Computed values

compound, space group, case, expt., functional, remark, result
NaH, Fm-3m, -, "formation enthalpy -56.3 kJ/mol (at 298 K, from a table of selected values)", rSCAN, -, formation energy -0.3 eV/atom
ordered Sn0.25Ge0.75Se0.75Te0.25, P4/mmm, -, -, PBEsol, -, lattice constant a 5.749 Å; lattice constant c 5.800 Å; density 6.074 g/cm³; mean distance to the nearest neighbour 2.874 Å
MoW2Si6, C2/m, -, -, MACE-MPA-0 (machine-learned potential), without LO-TO splitting, highest zone-center phonon 399 cm-1
AlInAs2, P3m1, -, -, HSEsol, -, theoretical band gap 0.0 eV
AgNaB2C2, P-3m1, -, -, PBEsol, -, density 5.089 g/cm³; mean distance to the nearest neighbour 1.960 Å; lattice constant a 2.801 Å; lattice constant c 8.479 Å; mean distance from the Na site to its 12 nearest neighbours 2.634 Å
Mg2EuSb2, P-3m1, -, volume 29.49 Å³/atom (diffraction), PBE, -, volume 30 Å³/atom
ordered SnGe1.5Si0.5N4, Pm, ε_biax = -1% in the (001) plane, -, PBE, -, lattice constant a 8.132 Å; lattice constant b 3.158 Å; lattice constant c 8.284 Å; density 5.260 g/cm³; mean distance to the nearest neighbour 1.848 Å; shortest distance from Sn to its first shell of neighbours 1.986 Å
Co2BiAsO6, Cmcm, -, -, r2SCAN, -, largest spin moment on one atom 2.670 μB
Ni3Co4Mn, P-4m2, uniaxial strain ∥ [001]: +1%, -, PBE, -, mean transverse strain -0.350 %
rhombohedral AlLaO3, -, ε_biax = +2% in the (0001) plane, -, PET-MAD-S 1.6 (machine-learned potential), -, "energy relative to the unstrained cell 10.92 meV/atom; mean in-plane stress, positive in tension 7.822 GPa"
Li2NiTiS4, P2/m, -, -, rSCAN, doubtful: it includes the strain energy of another functional's geometry, formation energy -1.2 eV/atom
tetragonal TiSrO3, I4/mcm, ε_biax = -2.4% in the (001) plane, -, PBE, -, strain normal to the (001) plane 1.869 %
Ni4PrB, P6/mmm, -, a = 5.065 Å (298 K), PBE, -, lattice constant a 5.070 Å; lattice constant c 6.984 Å
Nb2S5, I4/mmm, -, -, PBEsol, -, density of states within about 0.2 eV of the Fermi level 0.448 states/eV per atom
Ir3LaSi2, P6/mmm, -, -, PBEsol, -, density 12.91 g/cm³; mean distance to the nearest neighbour 2.574 Å; lattice constant a 5.584 Å; lattice constant c 3.674 Å; mean distance from the Ir site to its 4 nearest neighbours 2.444 Å
ordered Zr0.25Ti0.75O2, P2, uniaxial strain ∥ [001]: -1.6%, -, r2SCAN, doubtful, electron effective mass 4.15 m_e
Cd3ZnS4, P-43m, -, -, r2SCAN, -, Poisson's ratio (Hill average) 0.356; longitudinal speed of sound in a polycrystal 4.475 km/s; transverse speed of sound in a polycrystal 2.117 km/s; elastic Debye temperature 246.8 K
Sc2GeSiO7, Cm, ε_biax = +2.4% in the (010) plane, -, PBEsol, -, hole mass (harmonic mean over directions) 2.362 m_e
ordered CdSe0.5Te0.5, R3m, -, -, r2SCAN, -, lattice constant a 4.488 Å; lattice constant c 21.99 Å; density 5.602 g/cm³; mean distance to the nearest neighbour 2.703 Å
Pd6SiGe2, P3, ε_biax = +2.4% in the (0001) plane, -, PBE, -, volume 15 Å³/atom
HfZrTi2O8, Pmm2, "+3.6% uniaxial strain along [001], other dimensions held", -, PBEsol, without LO-TO splitting, highest zone-center phonon 660 cm-1
AgPt, Pm, -, -, RPBE, -, density of states within about 0.2 eV of the Fermi level 0.626 states/eV per atom
L12 Cu3Au, Pm-3m, 8 GPa, "Cu3Au (L1_2, Pm-3m) at ambient pressure: a = 3.743 Å (293 K)", PBEsol, -, lattice constant a 3.664 Å; density 13.09 g/cm³; mean distance to the nearest neighbour 2.591 Å; shortest distance from Cu to its first shell of neighbours 2.591 Å; longest distance from Cu to its first shell of neighbours 2.591 Å; change in volume -4.116 %
BP, P-6m2, -, "BP (diamond-like, F-43m): bulk modulus 174 GPa", r2SCAN+rVV10, -, bulk modulus 71 GPa
B2NP, P-6m2, -, -, PBE+D3(BJ), -, elastic constant C44 8.46 GPa
ScNbGe2Te2, P4mm, -, -, PET-OMat-S (machine-learned potential), -, elastic constant C44 60.18 GPa
SnAgFeSb, Pmn21, -, -, PBE, -, magnetic moment 0.5 μB/atom
GaCuLi2As2, R3m, 10 GPa, -, PBEsol, -, volume 15 Å³/atom
K4HgAs2, R-3m, -, -, revPBE, -, elastic constant C33 42.09 GPa; elastic constant C44 4.70 GPa; Poisson's ratio (Hill average) 0.317; longitudinal speed of sound in a polycrystal 3.028 km/s; transverse speed of sound in a polycrystal 1.568 km/s; elastic Debye temperature 153.7 K
Sb2SeTe2, -, sheet, -, HSE06@PBE, doubtful, ionization potential 5.6 eV
beta-BiKS2, -, -, "volume 27.18 Å³/atom (293 K, diffraction)", r2SCAN, -, volume 27 Å³/atom
Mn3Lu4O10, I4/mmm, -, -, r2SCAN, -, largest spin moment on one atom 3.940 μB